Calculated properties

r2SCAN meta-GGA run on Li3Fe3NiO8 (space group R-3m) finished: a-axis lattice constant = 5.830 Å, cell length c = 14.38 Å, mass per unit volume = 4.412 g/cm^3, mean nearest-neighbor separation = 1.976 Å
GFN1-xTB (tight binding) run on CSi₃ (space group P3m1), +2.4% uniaxial strain along [0001] finished: calculated bandgap energy = 0.00 eV
TPSS run on SrZnPF (space group P4/nmm) finished: volume = 18.3 A^3/atom; vs measured: volume = 18.31 Å³/atom (diffraction)
GGA-PBEsol run on tetragonal PbTiO3 (space group P4mm) finished: energy per atom referenced to the Pm3̄m structure = -15.90 meV per atom